First-principles data

1. Na2MnCl6 (#148): r2SCAN+U+rVV10 volume 22.7 Å³/atom
2. Ba2PtGe (#38): r2SCAN states at Fermi level with spin-orbit coupling 0.42 per eV per atom
3. TlAgAcBr5 (#15): r2SCAN+rVV10 electrons per atom (filled shells, Ac 5f) 0.4, band centre from the valence band top (filled shells, Ac 5f) -1.56 eV, electrons per atom (filled shells, Br 4p) 5.4, band centre from the valence band top (filled shells, Br 4p) -1.77 eV
4. KNaSn2I6 (#146): r2SCAN+rVV10 mean Bader basin volume (K) 22.6 Å³, mean Bader basin volume (Na) 10.6 Å³, mean Bader basin volume (Sn) 25.4 Å³, mean Bader basin volume (I) 54.0 Å³
5. Rb2La2US6 (#12): r2SCAN+rVV10 largest spin moment within a sphere 1.91 μB
6. ThCr2Si2-type SrPd2Sb2 (I4/mmm): r2SCAN mean Bader basin volume (Sr) 20.0 Å³, mean Bader basin volume (Pd) 22.2 Å³, mean Bader basin volume (Sb) 27.3 Å³
7. Na3MnPu2Se6 (#12): r2SCAN+rVV10 net moment 1.17 μB/atom
8. TiNi12Si3 (#123): r2SCAN field gradient Vzz (Ti) 1.03 ×10²¹ V/m², field gradient's asymmetry (Ti) 0.00, quadrupole coupling size (Ti) 6.15 MHz, highest NQR line (Ti) 1.32 MHz
9. La2Au4Al3Si (P-4m2): r2SCAN colour CIELAB (L*) 78, colour CIELAB (a*) -4, colour CIELAB (b*) 1, colour CIELAB (C*) 4
10. BaMgAu4In2 (#166): r2SCAN nearest neighbours (Au–In) 2.79 Å, nearest neighbours (Mg–Au) 2.81 Å, nearest neighbours (Ba–Au) 3.42 Å
11. LiFeAs (#129): r2SCAN bulk over shear modulus 1.42, longitudinal sound speed 4.52 km/s, transverse sound speed 2.72 km/s, mean sound speed 3.01 km/s, Debye temperature 358 K, minimum lattice thermal conductivity 0.88 W/(m K); vs experiment: Debye temperature = 310 K (single crystal, calorimetric, T^3 term of normal-state heat capacity in 9 T)
12. Li4FeRuO6 (C2): r2SCAN+U electrons per atom (filled shells, Fe 3d) 5.7, band centre from the valence band top (filled shells, Fe 3d) -5.75 eV, electrons per atom (filled shells, Ru 4d) 5.6, band centre from the valence band top (filled shells, Ru 4d) -4.16 eV, electrons per atom (filled shells, O 2p) 5.1, band centre from the valence band top (filled shells, O 2p) -2.83 eV
13. Ni (#139): r2SCAN daylight through a 10 nm film 20 %, width of hyperbolic range 0.00 eV, mean interband ε2 from 800 to 2500 nm 27
14. Ba3InGaSi2 (#44): r2SCAN bulk modulus 37 GPa
15. TlSO3F (#62): r2SCAN electrons per atom (filled shells, O 2p) 4.8, band centre from the valence band top (filled shells, O 2p) -2.66 eV, electrons per atom (filled shells, F 2p) 5.5, band centre from the valence band top (filled shells, F 2p) -4.80 eV
16. Pb2GeS4 (#14): r2SCAN+rVV10 nearest neighbours (Ge–S) 2.20 Å, nearest neighbours (Pb–S) 2.82 Å